Formula & Space group & Case & Method & Remark & Calculated E$_g$ [eV] & observed \\
\hline
HfRh$_2$Zn & Pmmm, orthorhombic & - & rev-vdW-DF2 & - & 0.00 & - \\
TiGeO$_4$ & C2/m, monoclinic & - & r2SCAN+D3(BJ)-ATM & - & 3.31 & - \\
Ge$_3$Si & P$\bar{4}$m2, tetragonal & - & mBJ & - & 0.88 & - \\
Fr$_2$S$_3$ & Cmc2$_1$, orthorhombic & - & HSE06 & - & 2.42 & - \\
Pt$_2$Cu$_5$Ni & I4/mmm, tetragonal & ε$_{biax}$ = -2% in the (100) plane & HSEsol & - & 0.00 & - \\
ZnIn$_2$SnN$_4$ & I$\bar{4}$, tetragonal & - & HISS & - & 1.66 & - \\
alpha-TiPt & - & shear strain of +2.25% between the [100] and [010] directions & HSE06 & - & 0.00 & - \\
AuF$_2$ & Cmce, orthorhombic & -1% uniaxial deformation along [001] & HISS & - & 0.00 & - \\
La$_2$Ir$_2$Ni & Immm, orthorhombic & +4.5% biaxial strain in (001), no Poisson relaxation & HSE06 & - & 0.00 & - \\
AsB$_3$O$_6$ & C2, monoclinic & - & PBEsol & - & 4.61 & - \\
dolomite-type SrMgC$_2$O$_6$ & - & ε$_{biax}$ = +2% in the (0001) plane & r2SCAN & - & 5.74 & - \\
BaMg2Sb2 & I4/mmm & - & r2SCAN+rVV10 & - & 0.66 & - \\
IrPd & R$\bar{3}$m, rhombohedral & - & PBEsol+DMFT & - & 0.00 & - \\
Bi$_2$Sb$_4$As$_3$Se$_3$ & P$\bar{1}$, triclinic & - & HSE12 & - & 0.00 & - \\
ZrMoS4 & Pmmn & +3.6% uniaxial strain along [100] & SCAN & - & 0.00 & - \\
Pb$_3$O$_4$ & Pbam, orthorhombic & +1.5% biaxial strain in (100), no Poisson relaxation & mBJ & - & 1.70 & unstrained Pb3O4 (red lead, P42/mbc): band gap = 2.14 eV \\
SnGe$_3$Si$_2$N$_8$ & R$\bar{3}$m, rhombohedral & - & LDA+SOC & - & 1.26 & - \\
SrGa2P2 & R-3m & - & HSE06 & - & 0.61 & - \\
InSiCN & P3m1 & - & M06-HF & - & 8.51 & - \\
beta-HgS & - & - & HSEsol & - & 0.34 & HgS (F-43m): optical gap = 0.54 eV (film, absorption edge from transmission and reflection) \\
Sr$_4$N$_2$HCl & R$\bar{3}$m, rhombohedral & - & PBEsol & - & 1.87 & - \\
bcc V & - & - & HSE06 & - & 0.00 & band gap = 0 eV (a metal, no gap) \\
beta-MoGe$_2$ & I4/mmm, tetragonal & - & HSEsol & - & 0.00 & MoGe2 (phase not stated): band gap = 0 eV (metallic, no gap) \\
RuCo$_2$Ag & P3m1, trigonal & at 6 GPa & optB86b-vdW & - & 0.00 & - \\
GaAlB$_2$N$_4$ & R3m, rhombohedral & ε$_{biax}$ = +0.5% in the (0001) plane & HSE06 & - & 4.06 & - \\
MgBi$_2$ZrO$_6$ & R$\bar{3}$, rhombohedral & - & DD-RSH-CAM & - & 4.46 & - \\
Zn$_6$TiO$_8$ & Fm$\bar{3}$m, cubic & +0.75% uniaxial deformation along [111] & WC & - & 1.59 & - \\
BaHfAs$_2$ & R$\bar{3}$m, rhombohedral & - & r2SCAN & - & 0.00 & - \\
BaSrLuBiO6 & F-43m & - & r2SCANh+SOC & - & 3.45 & - \\
rock-salt CaTe & Fm-3m & - & PBEsol0 & - & 2.94 & optical gap = 4.1 eV \\
SrLa2SnO6 & R-3 & -3% uniaxial strain along [11-20] & WC & - & 3.52 & - \\
Cd$_4$Co & I4/m, tetragonal & +2.25% biaxial strain in (001), no Poisson relaxation & r2SCAN & doubtful & 0.00 & - \\